Simulation summary

[r2SCAN+rVV10] ordered MoS0.75Te1.25 [Cm], -2.25% strain along [100], no Poisson relaxation: energy difference ΔE with respect to the unstrained lattice = 2.104 meV/atom, uniaxial tensile stress (negative in compression) = -1.236 GPa
[DFT-PBE] TaTiO4 [Cmmm], +1.5% biaxial strain in the (100) plane: net magnetization = 0.13 μ_B/atom
[PET-OMAD-S (machine-learned potential)] Ru2CuAl [Pmn21], under biaxial strain of +4.5% in the (001) plane: energy difference ΔE with respect to the unstrained lattice = 50.02 meV/atom, half-trace of the in-plane stress tensor (compression negative) = 14.06 GPa
[WC] Co2GePd2Si5 [P4mm], keeping the Co2AgPd2Si5 lattice: average DOS within approximately ±0.2 eV of the Fermi level = 0.604 states/eV per atom
[DFT-PBE] TaZrCN [P3m1], +2.4% uniaxial strain along [1-100], other dimensions held: average DOS within approximately ±0.2 eV of the Fermi level = 0.750 states/eV per atom, mean Fermi velocity ⟨v_F⟩ = 2.873 10⁵ m/s, energy difference ΔE with respect to the unstrained lattice = 9.522 meV/atom, uniaxial tensile stress (negative in compression) = 10.50 GPa
[DFT-r2SCAN] Sc2InN3 [P-3m1], +1% uniaxial strain parallel to [0001]: lowest Γ-point phonon frequency excluding acoustic modes (imaginary reported as negative) = 119.6 cm⁻¹, mean electronic dielectric constant ε_∞ = 8.406, directionally averaged long-wavelength refractive index = 2.899, extraordinary minus ordinary refractive index = -0.029
[DFT-PBEsol] HfSnO4 [Cmmm], +1.2% uniaxial strain parallel to [100] (remark: without LO-TO splitting): ω_max(Γ) = 752 cm⁻¹
[DFT-PBEsol] TiWO5 [I4mm]: E_form = -2.44 eV atom⁻¹
[DFT-PBEsol] Ba3Ru2O7 [I4/mmm], +2% uniaxial strain parallel to [001] (remark: doubtful): unit-cell parameter a = 3.928 Å, density ρ = 7.187 g/cm3, min. O–1NN distance = 1.964 Å, longest O–neighbour distance in the first coordination sphere = 2.083 Å, mean transverse strain ε_trans = -0.536 %
[DFT-PBEsol] Ni2In-type Rb2S [P63/mmc]: V/N = 31.7 Å^3/atom; vs lab value: Rb2S (Fm-3m): volume 37.31 Å³/atom (diffraction)
[DFT-PBE] ordered W0.5Mo0.5O3 [P4mm], +1.6% strain along [100], no Poisson relaxation (remark: without LO-TO splitting): ω_max(Γ) = 958 cm⁻¹
[PW91] MnPdPt3Ni3 [P4mm]: net magnetization = 0.66 μ_B/atom
[SevenNet-0 (machine-learned potential)] Ta5NbC6 [P-6]: lowest Γ-point phonon frequency excluding acoustic modes (imaginary reported as negative) = 72.46 cm⁻¹
[DFT-PBEsol] CdCu2ZnO4 [Pmm2]: computed band-gap energy = 0.00 eV
[DFT-PBEsol] ZrSe2, sheet, +3% uniaxial strain in its plane, at right angles to a shortest lattice vector: energy difference ΔE with respect to the unstrained lattice = 7.162 meV/atom, uniaxial stress (tension positive) = 1.877 N/m
[SCAN] defect chalcopyrite ZnGa2S4: m_e* = 0.24 m₀
[DFT-PBEsol] In2AlPAs2 [Imm2], shear strain of +3% between the [010] and [001] directions: m_e* = 0.05 m₀
[DFT-PBE] FeCoNi [I4mm]: net magnetization = 1.64 μ_B/atom; vs lab value: Fe0.333Co0.333Ni0.333 (alloy, Fm-3m): saturation moment per atom 1.702 μB (5 K, SQUID magnetometry)
[SevenNet-l3i5+D3(BJ) (machine-learned potential)] BaCl2 [P-62m], -0.5% uniaxial strain along [11-20]: lowest Γ-point phonon frequency excluding acoustic modes (imaginary reported as negative) = 37.44 cm⁻¹
[DFT-PBE] cubic BaTiO3 [Pm-3m], 4.5 GPa: V/N = 12.7 Å^3/atom; vs lab value: BaTiO3 (Pm-3m) at ambient pressure: volume 13.14 Å³/atom (298 K, diffraction)
[DFT-PBEsol] YGaAl2N4 [C2/m]: V/N = 10.2 Å^3/atom
[HSE06@PBE] Ag2S [Cmcm]: computed band-gap energy = 2.14 eV; vs lab value: Ag2S (low-temperature monoclinic, P21/c): band gap 1.0 eV (298 K)
[HSE06@PBE] Li2NbBiO6 [R3], -2.4% strain along [1-100], no Poisson relaxation: computed band-gap energy = 2.97 eV
[DFT-r2SCAN] SrCaSi [Pnma], under biaxial strain of -1% in the (001) plane: unit-cell parameter a = 8.019 Å, unit-cell edge length b = 4.889 Å, lattice parameter c = 9.176 Å, density ρ = 2.876 g/cm3, mean NN distance = 3.112 Å, min. Sr–1NN distance = 3.277 Å; vs lab value: SrCaSi (Pnma): a = 8.108, b = 4.944, c = 9.17 Å (diffraction, on the paper's own axes)